TmAu2 (I4/mmm) by HSE06 hybrid DFT → average volume per atom 20 Å^3/atom; vs experimental value: volume = 19.69 Å³/atom (diffraction)
delafossite CuFeO$_{2}$ (#166) by r2SCAN+D3 → average volume per atom 11 Å^3/atom; vs experimental value: volume = 11.41 Å³/atom (diffraction)
η-TiNi$_{3}$ by HSE06 hybrid DFT → average volume per atom 11 Å^3/atom; vs experimental value: volume = 11.67 Å³/atom (diffraction)
L21 Cu$_{2}$MnIn by PET-OMATPES (a learned potential that was trained on r2SCAN), at its own relaxed structure and not DFT's → average volume per atom 15 Å^3/atom; vs experimental value: volume = 14.80 Å³/atom (diffraction)
CrB-type ScSi (Cmcm) by HSE06 hybrid DFT → average volume per atom 18 Å^3/atom
SrMn$_{2}$As$_{2}$ (#164) by DFT (PBE) → average volume per atom 22 Å^3/atom
CdI2-type VCl2 (P-3m1) by MS2 → average volume per atom 23 Å^3/atom
Y-CsSnI$_{3}$ by r2SCAN0 → average volume per atom 45 Å^3/atom; vs experimental value: volume = 43.59 Å³/atom (300 K, diffraction)
NiCr2O4 (Fd-3m) by revPBE → average volume per atom 11 Å^3/atom; vs experimental value: volume = 10.24 Å³/atom (302 K, diffraction)
Na2Ga2GeS6 (Fdd2) by BEEF-vdW → average volume per atom 25 Å^3/atom; vs experimental value: volume = 23.31 Å³/atom (293 K, diffraction)
cotunnite-type BaI$_{2}$ by HSE06 hybrid DFT → average volume per atom 44 Å^3/atom; vs experimental value: volume = 42.18 Å³/atom (diffraction)
wurtzite-stannite Cu$_{2}$CdGeS$_{4}$ by AM05 → average volume per atom 19 Å^3/atom; vs experimental value: volume = 19.85 Å³/atom (diffraction)